Calculated properties

Sn$_{2}$Si$_{3}$Ge$_{5}$ [#119]
functional: PBEsol
ΔH$_{f}$: 0.06 eV/atom

WGeSi$_{2}$O$_{8}$ [#47]
functional: r2SCAN
ΔH$_{f}$: -2.26 eV/atom

Li$_{2}$ScTaCo$_{4}$ [#166]
functional: PBEsol
remark: doubtful: it includes the strain energy of another functional's geometry
ΔH$_{f}$: 0.04 eV/atom

HfSiO$_{4}$ [#65]
functional: LDA
ΔH$_{f}$: -3.40 eV/atom
measured: HfSiO4 (I41/amd): formation enthalpy = -2050 kJ/mol (powder, 298 K, drop solution calorimetry)

BaAl2ZrO6 [R32]
functional: PBE
ΔH$_{f}$: -2.84 eV/atom

orthorhombic CoTe$_{2}$ [#58]
functional: LAK
remark: doubtful: it includes the strain energy of another functional's geometry
ΔH$_{f}$: 0.08 eV/atom
measured: formation enthalpy = -19.5 kcal/mol, or -0.282 eV/atom (measured at 603-723 K, corrected to 298 K with estimated heat capacity change, emf cell)

ZrGe$_{2}$SiO$_{8}$ [#65]
functional: MACE-MPA-0+D3(BJ) (machine-learned potential)
ΔH$_{f}$: -2.45 eV/atom

HfSi$_{4}$CGe$_{4}$ [#160]
functional: rev-vdW-DF2
ΔH$_{f}$: 0.28 eV/atom

cubic Ti$_{2}$C
functional: LDA
ΔH$_{f}$: -0.72 eV/atom

WSnS$_{4}$ [#187]
functional: SevenNet-l3i5 (machine-learned potential)
remark: doubtful: it includes the strain energy of another functional's geometry
ΔH$_{f}$: -0.37 eV/atom

Ru-Rh-Ag-Al compound Ru₂RhAgAl₄ [R-3m]
functional: LDA
ΔH$_{f}$: -0.65 eV/atom

GaAl3As4 [Cm], Cm order with 46% unlike pairs
functional: PBE
remark: doubtful: it includes the strain energy of another functional's geometry
ΔH$_{f}$: -0.46 eV/atom